First-principles data

tetragonal N3 Ti2 W2 in I4/mmm was studied in DFT (PBEsol), where its average volume per atom equals 10.5 Å3/atom.
cubic CsPbBr₃ in Pm-3m was studied in r2SCAN meta-GGA, where its average volume per atom equals 42.0 Å3/atom. In the lab, CsPbBr3 (Pm-3m) shows a volume of 40.45 Å³/atom (diffraction).
rhombohedral Mg1 Pb4 S2 Se3 in R-3m was studied in PET-OMat-S (machine-learned potential), where its average volume per atom equals 27.0 Å3/atom.
rhombohedral Ag3 Cu3 In2 in R-3m (-3% biaxial strain in the (10-10) plane) was studied in r2SCAN meta-GGA, where its average volume per atom equals 15.9 Å3/atom.
Within PET-OMat-S (machine-learned potential), tetragonal In1 Mn3 Pd4 in I4/mmm (at 2 GPa) (remark: not the ground state) is found to have an average volume per atom of 15.5 Å3/atom.
triclinic C₁₄H₁₆Cl₂N₂O₆ in P-1 (+2.4% biaxial strain in the (100) plane) was studied in r2SCAN+D4, where its average volume per atom equals 9.8 Å3/atom. Experiment gives unstrained C14H16Cl2N2O6 (P-1) a volume of 9.91 Å³/atom (180 K, diffraction).
rhombohedral C1 Mo1 N1 Ti1 in R3m was studied in r2SCAN meta-GGA, where its average volume per atom equals 10.0 Å3/atom.
Within r2SCAN meta-GGA, tetragonal Ru4 Ti5 W1 in P4/mmm (at 4 GPa) is found to have an average volume per atom of 14.5 Å3/atom.
orthorhombic ordered InAs₀.₅P₀.₅ in Imma was studied in DFT (PBEsol), where its average volume per atom equals 21.4 Å3/atom.
hexagonal Al1 C2 Si1 Ti4 in P-6m2 was studied in LAK, where its average volume per atom equals 13.6 Å3/atom.
tetragonal CH₄N₂S in P4/nmm was studied in HSE06+D3(BJ), where its average volume per atom equals 11.1 Å3/atom.
monoclinic Bi2 Cl1 S4 Y1 in C2/m (at 1.5 GPa) was studied in HSE06 hybrid DFT, where its average volume per atom equals 23.8 Å3/atom.
orthorhombic Au4 Hf1 Sc1 Si2 in Amm2 was studied in SevenNet-0 (machine-learned potential) (remark: doubtful: it relaxed to a cell whose proportions differ from the given one's by over 8%), where its average volume per atom equals 17.7 Å3/atom.
W2Mo2S5Te3 in P3m1 was studied in PET-OMat-S+D3(BJ) (machine-learned potential), where its average volume per atom equals 19.7 Å3/atom.
Within DFT (PBEsol), triclinic O8 V2 W1 in P1 is found to have an average volume per atom of 12.8 Å3/atom.
Within r2SCAN+D3(BJ), trigonal Hf1 Te6 Ti1 V1 in P3m1 is found to have an average volume per atom of 27.6 Å3/atom.
TlSe-type In₀.₅Ga₀.₅Se (+2.4% biaxial strain in the (001) plane) was studied in HSE06 hybrid DFT, where its average volume per atom equals 27.4 Å3/atom.
HfSnS2Te2 in Imma (+1.2% biaxial strain in the (001) plane) was studied in DFT (PBEsol), where its average volume per atom equals 26.9 Å3/atom.
Within DFT (PBEsol), rhombohedral Cd1 S1 in R3m (at 6 GPa) is found to have an average volume per atom of 22.8 Å3/atom. Experiment gives Cd1 S1 (F-43m) at ambient pressure a volume of 24.81 Å³/atom (diffraction).
rhombohedral F1 Lu1 O1 in R-3m was studied in DFT (PBEsol), where its average volume per atom equals 12.3 Å3/atom.
RbCuF6 in R-3m was studied in HSE06 hybrid DFT, where its average volume per atom equals 16.1 Å3/atom.
rock-salt ScN in Fm-3m was studied in OFR2, where its average volume per atom equals 11.3 Å3/atom. Experimentally, it has a volume of 11.39 Å³/atom (diffraction).
Within MS0, CaTl2CdF6 in P4/mmm (at 3 GPa) is found to have an average volume per atom of 17.0 Å3/atom.
rhombohedral ordered Sn₀.₆Si₀.₄ in R3m (+0.8% uniaxial strain along [11-20]) was studied in PET-OMAD-S (machine-learned potential), where its average volume per atom equals 28.4 Å3/atom.